DFT results

Q: What does GW (G0W0@r2SCAN) give for a 2D sheet of PbFI?
A: The calculated band gap Eg is 4.0 eV.

Q: What does r2SCAN+D4 give for a 2D sheet of CuCl2?
A: The calculated band gap Eg is 0.8 eV.

Q: What does HLE17 give for Sc2SiO5 (Pnma)?
A: The calculated band gap Eg is 4.3 eV.

Task: estimate the PBEsol result for BaBiSe2F (P4/nmm) (+0.5% uniaxial strain along [110]).
Answer: calculated band gap Eg 0.6 eV

Task: estimate the PBEsol+DMFT result for Al2Ni4IrRuC (P4/mmm) (uniaxial [110] strain of +3.6%, laterally clamped).
Answer: calculated band gap Eg 0.0 eV

Q: What does PBEsol+DMFT give for NiPd6 (C2/m)?
A: The calculated band gap Eg is 0.0 eV.

Q: What does HSE06+D3 give for CH3F2NOS (P-1) (-1% biaxial strain in the (100) plane)?
A: The calculated band gap Eg is 7.0 eV.

Task: estimate the LDA result for C3H6NSb (C2/c) (at 4 GPa).
Answer: calculated band gap Eg 3.2 eV

Q: What does HSE06 give for Nb2C (P-3m1) (under +2.4% shear between [1-100] and [11-20])?
A: The calculated band gap Eg is 0.0 eV.
Experimentally, unstrained NbC0.5 (alloy, orthorhombic) has a band gap of 0 eV (a metal, no gap).

Task: estimate the HSE06 result for beta-CdUO4.
Answer: calculated band gap Eg 3.9 eV

Task: estimate the PBEsol result for Ga3Zn3Cd2 (R32) (biaxial ε∥ = +1%, (0001) plane).
Answer: calculated band gap Eg 0.0 eV

Q: What does r2SCAN+D4 give for C12H12O4 (C2/m) (at 3 GPa)?
A: The calculated band gap Eg is 4.6 eV.

Q: What does mBEEF give for VTi2ScO6 (R3) (R3 ordering, 88% unlike pairs)?
A: The calculated band gap Eg is 0.0 eV.

Task: estimate the evGW0@r2SCAN result for TeAsCl (P3m1).
Answer: calculated band gap Eg 2.0 eV

Task: estimate the PBEsol result for Hg6S2SeTe3 (C2/m).
Answer: calculated band gap Eg 0.0 eV

Q: What does HSE06 give for Au2AgCo2Zn2 (C2/m) (remark: doubtful: it relaxed to a cell whose proportions differ from the given one's by over 8%)?
A: The calculated band gap Eg is 0.0 eV.

Task: estimate the mBJ result for GaYN2 (P3m1) (at 3 GPa).
Answer: calculated band gap Eg 2.3 eV

Q: What does HSE06 give for Li2NiO2 (P-3m1) (spins 120° spiral)?
A: The calculated band gap Eg is 4.9 eV.

Q: What does HSE06 give for NiTlSe (C2/m)?
A: The calculated band gap Eg is 0.0 eV.

Q: What does HSE03 give for Al4Ag2PtCo (P4mm)?
A: The calculated band gap Eg is 0.0 eV.

Task: estimate the HSE06 result for BiMnO3 (Pm-3m).
Answer: calculated band gap Eg 0.0 eV
In experiments on BiMnO3 (monoclinic distorted perovskite, C2/c), the band gap is 0.9 eV (powder, soft X-ray emission and absorption).

Q: What does HSE06 give for Ga2HfFeMn (I-4m2)?
A: The calculated band gap Eg is 0.0 eV.

Task: estimate the PBE0 result for NaBrF6 (R-3m).
Answer: calculated band gap Eg 5.4 eV

Task: estimate the HISS result for C14H10N4Te4 (P-1) (at 1 GPa).
Answer: calculated band gap Eg 0.0 eV

Task: estimate the LDA result for Sr2LaInTe4 (P2/m).
Answer: calculated band gap Eg 0.2 eV

Task: estimate the SG4 result for RbY2TlSe4 (P-6m2) (-1% biaxial strain in the (11-20) plane).
Answer: calculated band gap Eg 1.4 eV

Task: estimate the PBEsol result for NiSeO3 (Pnma) (-4.5% equibiaxial strain in (001), other strain components zero) (remark: not the ground state).
Answer: calculated band gap Eg 0.5 eV

Q: What does mTASK give for NbSc2SbO8 (Cmmm) (with the lattice vectors of Sc2BiSbO8)?
A: The calculated band gap Eg is 2.7 eV.

Q: What does r2SCAN give for Ni4Ti3Ge2Si2 (Immm) (+2% equibiaxial strain in (001), other strain components zero)?
A: The calculated band gap Eg is 0.0 eV.

Task: estimate the HSE06 result for Sn2Zn3Se2Te3 (Imm2).
Answer: calculated band gap Eg 0.0 eV

Task: estimate the GW (G0W0@PBE) result for ordered Ga0.8Al0.2As (I-4).
Answer: calculated band gap Eg 1.6 eV
Experimentally, Ga0.8Al0.2As (alloy, F-43m) has a band gap of 1.76 eV (film, low temperature, -400 mV bias, photocurrent onset).

Q: What does r2SCAN give for FeNaClBr3 (P1)?
A: The calculated band gap Eg is 1.9 eV.